First-principles data

Compound; Symmetry; System; Theory; Remark; Calculated electronic band gap [eV]; expt.
H4GeNBr3; R3; -; HSE06+D3; doubtful: two programs disagree under rev-vdW-DF2; 2.83; -
rhombohedral Br₆InTi; R-3; -; PBEsol+SOC; -; 0.00; -
orthorhombic Al₇Nb₂NiTi₂; Imm2; -; TASK; -; 0.00; -
triclinic Pd₂S₂SeTe; P1; P1-ordered, unlike-pair fraction 56%; r2SCAN meta-GGA; -; 0.44; -
BaIr2BAs; I4mm; +3.6% shear strain between [110] and [001]; DFT (PBEsol); -; 0.00; -
cubic FeInNbRu; F-43m; -; HSE06 hybrid DFT; -; 0.90; -
α-oxygen (O); -; C2/c symmetry prior to optimization; DD-r²SCANH; -; 10.66; -
orthorhombic Ba₂CdSrTe₄; Imma; Imma-ordered, unlike-pair fraction 46%; HSE06 hybrid DFT; -; 1.61; -
tetragonal O₄Sn₂Ti; P4₂/mbc; -; AM05; -; 1.01; band gap = 1.5 eV (powder, surface photovoltage spectroscopy)
MgNi2Ga; P4/mmm; -; SOGGA; -; 0.00; -
monoclinic C₂₈H₂₂O₂S₄; P2₁/c; -; r²SCAN+rVV10; -; 1.20; -
zincblende SeZn; -; R3m symmetry prior to optimization; r2SCAN meta-GGA; -; 1.87; band gap = 2.7 eV (bulk)
trigonal MoSe₈Ti₃; P-3m1; -; BEEF-vdW; -; 0.00; -
triclinic C₁₀H₁₆O₅; P1; 2 GPa; DD-r²SCANH; -; 9.46; -
MgMnBr6; P312; -; HSE06 hybrid DFT; -; 0.58; -
rhombohedral Ag₆AsO₈P; R3; (10-10) biaxial strain, ε = -4.5%; HSE06 hybrid DFT; -; 1.65; -
cubic CdPd; Pm-3m; -; GW (G0W0@PBEsol); -; 0.00; -
Ta6O; C2/m; -; HSE06 hybrid DFT; -; 0.00; -
LaFCl2; R3m; -; DD-RSH-CAM; -; 7.57; -
HfSiO4; I41/amd; +1% biaxial strain in the (001) plane; r²SCAN-L; -; 5.52; unstrained HfSiO4 (amorphous): band gap = 6.0 eV
CsCuGeF6; P312; -; HSE06 hybrid DFT; -; 3.16; -
SnSiO4; Pmma; -; HSE06 hybrid DFT; -; 4.34; -
tetragonal CdGeS₂; P4/mmm; -; LAK; -; 0.00; -
hexagonal BN; P-6m2; -; HSE06 hybrid DFT; -; 5.67; optical gap = 6.04 eV (deep-UV cryogenic micro-photoluminescence of the exciton)